Simulation summary

When the (110) surface of NbCoSn (F-43m) (no spin) is calculated with r2SCAN, the γ_surf is 2.29 J m⁻².
We ran r2SCAN, for the best-conducting or the mean polarisation on CoCu7Ga8Al8 (F-43m) (remark: above a zero of ε1 at 2.33 eV that is too damped to count) and found that its energy of the lowest-lying plasmon mode for the most conducting or the mean polarization is 15.08 eV.
When the (11-20) surface plane of nickel telluride (NiTe) (R3m) (no spin) is calculated with r2SCAN, the work function φ is 4.72 eV.
When copper palladium telluride (Cu6Pd3Te5) (I4/mmm) is calculated with r2SCAN+rVV10, the heat of formation is -0.11 eV atom⁻¹.
We ran G0W0@r2SCAN on intermetallic CuAl4 (I4/mmm) and found that its excited-electron lifetime at 2 eV from one-shot GW is 14.1 fs, its G₀W₀ IMFP for 2 eV electrons is 19.3 nm, its G₀W₀ IMFP for 5 eV electrons is 4.2 nm, its τh at 2 eV (G₀W₀) is 14.8 fs and its inelastic scattering length of holes at 2 eV in the G0W0 approximation is 14.2 nm.
We ran r2SCAN+U on BaMn2(AsO4)2 (R-3) and found that its V/N is 13.6 Å³/atom.
When CaNd2Te8Se2 (P-4m2) is calculated with vdW-DF3-opt2, the heat of formation is -0.93 eV atom⁻¹.
When copper aluminum oxide (Cu2AlO4) (P2/m) is calculated with r2SCAN+U, the heat of formation is -1.53 eV atom⁻¹.
We ran r2SCAN on the (102) surface of LiAgGa2Se4 (I-4) and found that its γ_surf is 0.44 J m⁻².
When cesium barium palladium silicide (CsBa2Pd2Si15) (F-43m) is calculated with r2SCANh, the heat of formation is -0.19 eV atom⁻¹.
We ran r2SCAN on tetragonal rutile SnO2 (temperature: 300) and found that its lattice thermal conductivity along the most conductive direction at 300 K (BTE, r2SCAN) is 59.92 W/(m·K), its average LTC at 300 K excluding isotope scattering, from r2SCAN Boltzmann transport calculations is 48.77 W/(m·K), its τ_4ph⁻¹/τ_tot⁻¹ for heat-carrying modes (r2SCAN-BTE, T = 300 K) is 3.8 %, its cutoff MFP giving half of the total lattice thermal conductivity at 300 K by the BTE with the r2SCAN meta-GGA is 80.2 nm, its r2SCAN phonon thermal conductivity in the a direction at 300 K from Boltzmann transport theory is 39.25 W/(m·K) and its b-axis κl at T = 300 K obtained by solving the BTE with the r²SCAN functional is 39.25 W/(m·K). When SnO2 (P42/mnm) is measured, the thermal conductivity is 55 W/(m K) (rutile, in the basal plane).
When PbFCl-type NdOCl is calculated with HSE06 (remark: 4f levels left out), the calculated energy band gap is 6.00 eV. Experimentally, NdOCl (P4/nmm) has a band gap of 4.57 eV (nanostructure).
We ran r2SCAN on hafnium titanium tantalum nitride (HfTi2TaN4) (P-3m1) and found that its density is 10.30 g/cm^3, its energy above the lowest-energy combination of other phases is 61 meV/atom, its cohesive energy of the solid is 7.08 eV atom⁻¹ and its N(EF) is 0.25 per eV per atom.
We ran PBEsol on intermetallic Zr2Rh (I4/mmm) and found that its heat of formation is -0.56 eV atom⁻¹.
We ran HSE06 on Cs2La2(SeO3)(TeO3)I4 (Pm) and found that its heat of formation is -1.90 eV atom⁻¹.
We ran optB86b-vdW on TiSiTe (I4/mmm) and found that its density is 5.53 g/cm^3, its energy above the lowest-energy combination of other phases is 89 meV/atom and its N(EF) is 0.17 per eV per atom.
When intermetallic CoAl2 (Fm-3m) is calculated with PBEsol, the bulk modulus K is 126 GPa.
We ran Boltzmann equation in the hybrid HSE06 on GaCrVO4Cl (P-1) (remark: without scattering by spins) and found that its lattice thermal conductivity anisotropy κ_max/κ_min at 300 K (HSE06) is 5.1, its smallest eigenvalue of the HSE06 κl tensor at 300 K is 7.20 W/(m·K) and its average lattice thermal conductivity at 300 K from the Boltzmann transport equation (HSE06) is 18.17 W/(m·K).
We ran G0W0@r2SCAN on DyTaN2S (P3m1) (remark: 4f levels left out) and found that its calculated G0W0 band gap to which the spectrum is shifted is 1.79 eV and its calculated G0W0 band gap is 1.79 eV.
We ran r2SCAN on Mn2B2H (I41/amd) and found that its V/N is 7.2 Å³/atom.
When hexagonal GaN (temperature: 300) is calculated with Boltzmann equation in the hybrid HSE06, the average lattice thermal conductivity at 300 K from the Boltzmann transport equation (HSE06) is 235.80 W/(m·K), the lowest principal lattice thermal conductivity (LTC) at 300 K from an HSE06 phonon BTE calculation is 232.57 W/(m·K), the max-to-min anisotropy ratio of the phonon thermal conductivity at 300 K from HSE06 BTE calculations is 1.02, the average phonon broadening relative to mode frequency at 300 K from the BTE with the HSE06 hybrid functional is 0.20 % and the fractional contribution of the wave-like channel to κph at T = 300 K (BTE, HSE06 force constants) is 0.00 %. Measurements on GaN (P63mc) find a thermal conductivity of 2.2 W/(cm K) (wurtzite, 300 K).
We ran Meep, on r2SCAN on aluminum tin oxide (AlSn6O8) (F-43m) and found that its WGP extinction ratio at 248 nm is 21.3 dB and its transmittance of the wire-grid polariser at a wavelength of 248 nm is 46 %.
We ran AMSET without the carriers' screening of phonons (r2SCAN's bands fitted to HSE06's, with spin-orbit coupling) on Cu2ZnSiSe3S (Cm) and found that its electron mobility at 600 K (AMSET) is 169 cm2/V·s, its (S²σ)_max (n-type, T = 600 K, AMSET) is 6.3 μW/(cm K²), its AMSET-predicted Seebeck coefficient α at 600 K for 10¹⁹ cm⁻³ electron doping is -181 μV/K, its zT_max (n-type, 600 K, assumed κ_lat) is 0.30, its electron mobility μe at 600 K along the second-highest-mobility axis (AMSET) is 170 cm2/V·s and its intrinsic electron–polar-phonon scattering rate at 600 K is 49.6 per ps.
When nickel scandium nitride (NiSc4N3) (P4/mmm) is calculated with r2SCAN, the V/N is 12.7 Å³/atom.
We ran r2SCAN+rVV10 on CoGeTe (P21/c) and found that its bulk modulus K is 115 GPa.
We ran r2SCAN+U on MgCo2O4 (Fd-3m) (temperature: 300) and found that its largest eigenvalue of κ_lat (r2SCAN+U, phonon BTE, T = 300 K) is 68.57 W/(m·K), its r2SCAN+U BTE mean phonon thermal conductivity at 300 K neglecting phonon-isotope scattering is 69.45 W/(m·K), its Γ_4ph/Γ_total of heat-carrying phonons at 300 K (r2SCAN+U, BTE) is 2.0 %, its mean free path at which the normalized cumulative κph reaches 0.5 at 300 K in r²SCAN+U BTE calculations is 214.7 nm, its κL along a at 300 K (BTE, r2SCAN+U) is 68.57 W/(m·K) and its b-axis lattice thermal conductivity κl at T = 300 K from Boltzmann transport theory at the r²SCAN+U level is 68.57 W/(m·K).
When cesium potassium titanium oxide (Cs5KTi2O7) (P-1) is calculated with r2SCAN, the heat of formation is -2.40 eV atom⁻¹.
When Ag2CdP8 (P21/c) (temperature: 300) is calculated with r2SCAN+rVV10, the lattice thermal conductivity along the most conductive direction at 300 K (BTE, r2SCAN) is 1.20 W/(m·K), the average LTC at 300 K excluding isotope scattering, from r2SCAN Boltzmann transport calculations is 0.94 W/(m·K), the τ_4ph⁻¹/τ_tot⁻¹ for heat-carrying modes (r2SCAN-BTE, T = 300 K) is 18.4 %, the cutoff MFP giving half of the total lattice thermal conductivity at 300 K by the BTE with the r2SCAN meta-GGA is 10.3 nm, the r2SCAN phonon thermal conductivity in the a direction at 300 K from Boltzmann transport theory is 0.77 W/(m·K) and the b-axis κl at T = 300 K obtained by solving the BTE with the r²SCAN functional is 0.91 W/(m·K).
We ran G0W0@r2SCAN on B1 HfC and found that its excited-electron lifetime at 2 eV from one-shot GW is 16.7 fs, its G₀W₀ IMFP for 2 eV electrons is 18.0 nm, its G₀W₀ IMFP for 5 eV electrons is 4.1 nm, its τh at 2 eV (G₀W₀) is 14.4 fs and its inelastic scattering length of holes at 2 eV in the G0W0 approximation is 8.1 nm.
When intermetallic K3PtAu3 (Cmcm) is calculated with r2SCAN+rVV10, the density is 7.90 g/cm^3, the energy above the lowest-energy combination of other phases is 76 meV/atom, the cohesive energy of the solid is 3.09 eV atom⁻¹ and the N(EF) is 0.21 per eV per atom.
We ran AMSET without the carriers' screening of phonons (r2SCAN's bands fitted to HSE06's, with spin-orbit coupling) on calcium tin telluride (CaSn4Te5) (I4/m) (temperature: 600, bands: hse06, carriers: holes, doping: 19) and found that its p-type Seebeck coefficient S (10¹⁹ cm⁻³, 600 K, AMSET) is 343 μV/K, its p-type PF_max (AMSET, 600 K) is 47.1 μW/(cm K²), its doping-optimised p-type AMSET power factor along the most favourable axis at 600 K is 55.3 μW/(cm K²), its thermoelectric power factor (PF) anisotropy ratio, best/worst axis, with hole doping optimized for the best axis (AMSET, T = 600 K) is 1.3 and its figure of merit zT at 600 K and optimal hole doping, using an assumed value of κl is 1.57.
When YB4 (P4/mbm) is calculated with r2SCAN, the fully quasi-harmonic mean linear thermal expansivity at T = 300 K computed with r2SCAN is 5.6 ppm/°C, the degree of cancellation of the positive thermal expansivity contribution by negative-γ phonon modes at T = 300 K (r2SCAN meta-GGA) is 0.00 % and the isochoric thermal pressure coefficient γV over the range 300 to 1000 K from r²SCAN is 4.02 MPa/K. When it is measured, the linear thermal expansion coefficient is 7.68 10⁻⁶/K (293 to 1273 K).